Computed values

DFT (r2SCAN) predicts that Ag2VPO6 (C2/m, No. 12) (ε_biax = +2% in the (010) plane, all other strains zero) has a computed smallest direct gap of 2.161 eV. MS1 predicts that ordered AlP0.5As0.5 (P-4m2, No. 115) (under 1 GPa) has a computed smallest direct gap of 1.944 eV. v2-sregTM predicts that ordered In0.25Ga0.5Al0.25Sb (P-42m, No. 111) ((001) in-plane biaxial strain of +2%) has a computed smallest direct gap of 0.152 eV. HSE06+D3 gives Sr2TeBr2 (R-3m, No. 166) a computed smallest direct gap of 4.017 eV. DFT (r2SCAN) gives Cs2GeCl4Br2 (I4/mmm, No. 139) a computed smallest direct gap of 1.958 eV. mBJ predicts that ordered Hg0.75Cd0.25Te (P-43m, No. 215) has a computed smallest direct gap of 0.356 eV. DFT (r2SCAN) predicts that AlSnTe3 (P-31m, No. 162) ((0001) in-plane biaxial strain of +2%) has a computed smallest direct gap of 0.933 eV. hybrid DFT (HSE06) gives BeMg3Te4 (I-42m, No. 121) a computed smallest direct gap of 3.234 eV. hybrid DFT (HSE06) predicts that YAlO3 (R-3c) has a computed smallest direct gap of 6.868 eV. sX-LDA gives RbLaSnBr6 (P312, No. 149) ((11-20) in-plane biaxial strain of -1%) a computed smallest direct gap of 3.918 eV. AK13 predicts that BaSiP2O8 (C2/m, No. 12) (-2% [010] uniaxial strain) has a computed smallest direct gap of 7.730 eV. hybrid DFT (HSE06) predicts that K2NiF4-type Ca2SiO4 (I4/mmm, No. 139) (+1.6% [110] uniaxial strain) has a computed smallest direct gap of 6.953 eV. hybrid DFT (HSE06) gives Sn3HfO8 (P-4m2, No. 115) (under 2.5 GPa) a computed smallest direct gap of 4.410 eV. DFT (r2SCAN) predicts that YN (P63/mmc, No. 194) ([1-100]–[11-20] shear strain: +3%) has a computed smallest direct gap of 1.392 eV. In the lab, unstrained YN (Fm-3m) shows a smallest direct gap of 1.45 eV (powder, optical absorption edge). DFT-PBEsol gives Al2WO6 (P-31m, No. 162) (under 10 GPa) a computed smallest direct gap of 2.974 eV. hybrid DFT (HSE06) predicts that Li3VO4 (C2/m, No. 12) (at the lattice parameters of Li3TaO4) has a computed smallest direct gap of 2.804 eV. In experiments on unstrained Li3VO4 (Pmn21), the optical gap is 3.87 eV (single crystal, UV-visible transmission edge).